Calculated properties

Li-Pt-In-Ga compound LiPtInGa (F-43m, no. 216), on the lattice of LiPtAgGa by GGA-PBE → calculated band gap 0.0 eV
MgAg6Cl8 (magnesium silver chloride) (Fm-3m, no. 225), +0.8% biaxial strain in the (110) plane by GFN1-xTB (tight binding) → calculated band gap 1.9 eV
ZrSeTe, freestanding sheet, +1.6% uniaxial strain in its plane, at right angles to a shortest lattice vector by GGA-PBEsol → calculated band gap 0.0 eV
cubic hafnium dioxide by HSE → calculated band gap 5.4 eV; vs observed: HfO2 (phase not stated): band gap 5.6 eV (approximate, gate dielectric)
BiScSe2Te, sheet by GGA-PBEsol → calculated band gap 0.8 eV
Cs2PbF6 (Fm-3m), at 1 GPa by HSE06@PBE → calculated band gap 5.8 eV
Ga4Sb3P (P-43m), on the lattice of In4Sb3P by HSEsol → calculated band gap 0.0 eV
Zr-Nb-V-Re compound Zr2NbV2Re (C2/m, no. 12), +1.5% biaxial strain in the (010) plane by optB86b-vdW → calculated band gap 0.0 eV
24R-silicon carbide, +0.75% biaxial strain in the (0001) plane by GGA-PBEsol → calculated band gap 1.6 eV; vs observed: unstrained SiC (24R, R3m): band gap 2.73 eV (indirect, exciton energy gap (exciton binding energy not added), low temperature, optical absorption and luminescence)
W3MoO12 (I4mm), +1.5% biaxial strain in the (100) plane by r²SCAN → calculated band gap 0.7 eV
Sc2InAl2N5 (scandium indium aluminum nitride) (Imm2, no. 44), Imm2 order with 68% unlike pairs by HSE → calculated band gap 2.5 eV
zinc-blende gallium antimonide (F-43m, no. 216), +3% uniaxial strain along [110], other dimensions held by GGA-PBE → calculated band gap 0.0 eV; vs observed: unstrained GaSb (zinc blende, F-43m): band gap 0.72 eV (300 K, optical absorption)
cadmium thiogallate (Fd-3m, no. 227), +1.2% uniaxial strain along [001] by HSE06@PBE → calculated band gap 2.3 eV; vs observed: unstrained CdGa2S4 (defect chalcopyrite, I-4): band gap 3.44 eV (298 K)
W2Nb2S5TeSe2 (Pm, no. 6), +2.25% shear strain between [010] and [100] by GGA-PBE → calculated band gap 0.0 eV
boron nitride (P-6m2, no. 187), at 1.5 GPa by GW (G0W0@PBE) → calculated band gap 6.0 eV; vs observed: BN (P-6m2) at ambient pressure: optical gap 6.04 eV (deep-UV cryogenic micro-photoluminescence of the exciton)
B3NPAs (P3m1, no. 156) by HSE → calculated band gap 0.8 eV